1. Li₂K₂SSe (P4mm): CAM-B3LYP volume 23 Å³ per atom
2. BiAgBaSe₃ (P2₁/m): PBEsol (remark: doubtful) static permittivity 29
3. ZnMg₂Ba₃ (P4/mmm): r²SCAN density of states within about 0.2 eV of the Fermi level 0.836 states/eV per atom, Drude plasma energy (mean over directions) 3.893 eV, Drude plasma energy (in the basal plane) 4.009 eV, Drude plasma energy (along c) 3.652 eV, resistivity times mean free path, ρλ (mean over directions) 18.33 10⁻¹⁶ Ω m², resistivity times mean free path, ρλ (in the basal plane) 17.22 10⁻¹⁶ Ω m²
4. zincblende GaSb, +1.2% [001]/[110] shear strain: r²SCAN lowest optical phonon at the zone centre (negative if imaginary) 221.6 cm⁻¹
5. Ag2HgGeTe4 (I-42m), +1% biaxial strain in the (100) plane: PBEsol volume 31 Å³ per atom
6. NbAg2Cu (P4/mmm): PBEsol energy of formation 0.5 eV per atom
7. SnYLaSe (R3m): PET-MAD-S 1.6 (machine-learned potential) elastic constant C44 47.68 GPa, Poisson's ratio (Hill average) 0.309, longitudinal speed of sound in a polycrystal 3.931 km/s, transverse speed of sound in a polycrystal 2.068 km/s, elastic Debye temperature 222.4 K
8. ScAlPAs (R3m), +1% biaxial strain in the (11-20) plane, other dimensions held: r²SCAN energy relative to the unstrained cell 2.484 meV/atom, mean in-plane stress, positive in tension 1.597 GPa
9. NiBa₂Ge (R3m): PBEsol density of states within about 0.2 eV of the Fermi level 0.812 states/eV per atom, mean Fermi velocity 2.706 10⁵ m/s, shear modulus (Hill average) 5.56 GPa, Young's modulus (Hill average) 14.95 GPa, elastic constant C11 42.36 GPa, elastic constant C12 20.02 GPa
10. Zr3HfCN3 (Amm2): PET-MAD-S 1.6 (machine-learned potential) energy of formation -1.8 eV per atom
11. zincblende BP (F4̄3m), uniaxial [110] strain of +1%: GFN1-xTB (tight binding) volume 12 Å³ per atom [experimental value: unstrained BP (F-43m): volume = 11.68 Å³/atom (diffraction)]
12. SnZnCu₂S₃Se (P1), +2% strain along the [010] axis, no transverse cell relaxation: PBEsol energy relative to the unstrained cell 2.451 meV/atom, uniaxial stress, positive in tension 1.926 GPa